CoCa2H6 (No. 225)
functional: r2SCAN
theoretical energy band gap: 0.00 eV

Be2Zn3S5 (No. 8)
functional: r2SCAN
theoretical energy band gap: 3.35 eV

EuTiO3 (Pm-3m)
functional: HSE06
theoretical energy band gap: 0.62 eV

BiSc3N (No. 221)
functional: r2SCAN
theoretical energy band gap: 0.00 eV

AgSr2Sb (No. 225)
functional: HSE06
theoretical energy band gap: 0.28 eV

YRhSi2 (Cmcm)
functional: r2SCAN+rVV10
theoretical energy band gap: 0.00 eV

ordered Ba0.5Ca0.5Hg2 (No. 191)
functional: r2SCAN
theoretical energy band gap: 0.00 eV

BeZnO2 (No. 122)
functional: HSE06
theoretical energy band gap: 4.62 eV

B-vanadium pentoxide
functional: r2SCANh
theoretical energy band gap: 2.47 eV
experiment: V2O5 (layered bulk V2O5, Pmmn): optical gap = 2.35 eV (optical measurement from earlier literature)

Cs2P4O11 (No. 42)
functional: HSEsol
theoretical energy band gap: 6.89 eV

Sn3CaGe4Te8 (No. 8)
functional: r2SCAN+rVV10
theoretical energy band gap: 0.68 eV

Mg5SeS4 (R3m)
functional: HSE06
theoretical energy band gap: 3.73 eV

LaMoN3 (R3c)
functional: HSE06
theoretical energy band gap: 1.96 eV

LiAg3Ti2Se6 (P31m)
functional: HSE06
theoretical energy band gap: 1.03 eV

TiZnCu2Te4 (No. 111)
functional: HSE06
theoretical energy band gap: 1.84 eV

HfTiMoC3 (R-3m)
functional: r2SCAN
theoretical energy band gap: 0.00 eV

scandium oxyiodide (No. 87)
functional: HSE06
theoretical energy band gap: 3.04 eV

NiYH3 (No. 63)
functional: HSE06
theoretical energy band gap: 0.00 eV

TaTi5Hf5CoCa4O28 (No. 1)
functional: DD-r2SCANH with spin-orbit coupling
theoretical energy band gap: 4.93 eV

wakefieldite (yttrium orthovanadate)
functional: r2SCAN+rVV10
theoretical energy band gap: 3.33 eV
experiment: band gap = 3.8 eV

neodymium orthoborate (No. 62)
functional: HSE06
remark: 4f levels left out
theoretical energy band gap: 6.39 eV

RhBiSe (No. 198)
functional: r2SCAN+rVV10
theoretical energy band gap: 0.45 eV

TiCd2PbO6 (No. 146)
functional: r2SCAN
theoretical energy band gap: 1.54 eV

SrSb3 (No. 12)
functional: r2SCAN
theoretical energy band gap: 0.00 eV

K2SnSbCl (P3m1)
functional: HSE06
theoretical energy band gap: 1.66 eV

BiScO4 (Cmmm), start: r²SCAN
functional: GW (G0W0 from r2SCAN)
theoretical energy band gap: 1.93 eV

SrGe5(P2Se6)3 (Pc)
functional: r2SCAN+rVV10
theoretical energy band gap: 1.87 eV

Lu2O4 (No. 69)
functional: r2SCAN
theoretical energy band gap: 2.93 eV

HfGeBr4Cl2 (No. 8)
functional: HSE06
theoretical energy band gap: 4.22 eV

Al2CuNaTe4 (No. 7)
functional: DD-RSH-CAM with spin-orbit coupling
theoretical energy band gap: 2.67 eV

LiTl2GaF6 (Fm-3m)
functional: HSE06
theoretical energy band gap: 5.35 eV

Ta2SrSi4O14 (No. 38)
functional: HSEsol
theoretical energy band gap: 5.42 eV